Hf2Ge (No. 140), uniaxial strain ε = +3% along [100] by rev-vdW-DF2 -> volume per atom 19 Å^3/atom
CsPN2 (Fd-3m) by PET-MAD-S 1.6 (machine-learned potential) -> volume per atom 14 Å^3/atom
Al2TaC3 (No. 164), ε_biax = -2% in the (10-10) plane by r²SCAN -> volume per atom 10 Å^3/atom
chalcopyrite ZnSnP2 (No. 122) by PBEsol -> volume per atom 22 Å^3/atom
La5YAu4Zn2 (No. 107) by PBEsol -> volume per atom 25 Å^3/atom
MnPt5 (No. 123) by PBEsol (remark: not the ground state) -> volume per atom 15 Å^3/atom
Pt2AuLi3 (No. 123), at 3 GPa by PBEsol -> volume per atom 13 Å^3/atom
Sr2GeO4 (P21/m), at 4 GPa by MACE-MPA-0 (machine-learned potential) -> volume per atom 15 Å^3/atom
ZnCu6Si (No. 187) by PET-MAD-S 1.6 (machine-learned potential) -> volume per atom 12 Å^3/atom
AlCoRuNi (No. 47) by HSE06 (remark: doubtful) -> volume per atom 13 Å^3/atom
Sc3Li2Zn (No. 123) by MS-PBEl -> volume per atom 21 Å^3/atom
SrCaSe4 (No. 13) by r2SCAN+D4 -> volume per atom 28 Å^3/atom
Zn6S2Te3Se (No. 1) by HISS -> volume per atom 24 Å^3/atom
PbWF6 (P312) by SCAN+rVV10 -> volume per atom 16 Å^3/atom
Li2LaInO4 (No. 121) by HSEsol -> volume per atom 12 Å^3/atom
Mo2GeN (No. 194) by r2SCAN+rVV10 -> volume per atom 13 Å^3/atom
Zn6SeS5 (P31m) by r²SCAN -> volume per atom 20 Å^3/atom
Cr2GaC (No. 12) by r²SCAN (remark: doubtful) -> volume per atom 12 Å^3/atom
InAl3P2Sb2 (No. 156) by HSE06 -> volume per atom 26 Å^3/atom
rock-salt InP (Fm-3m), -0.75% uniaxial strain along [111] by revTPSS -> volume per atom 21 Å^3/atom [measured: unstrained InP (F-43m): volume = 25.41 Å³/atom (diffraction)]
ZrNi2Si2 (No. 139), ε_biax = -0.75% in the (110) plane by HSE06 -> volume per atom 13 Å^3/atom [measured: unstrained ZrNi2Si2 (I4/mmm): volume = 13.61 Å³/atom (diffraction)]
SrNi2Al (R-3m) by HSE06 -> volume per atom 20 Å^3/atom
CaHOF (No. 160), ε_biax = -0.8% in the (0001) plane by SevenNet-l3i5 (machine-learned potential) -> volume per atom 14 Å^3/atom
HfS2 (Pbca) by PBEsol -> volume per atom 19 Å^3/atom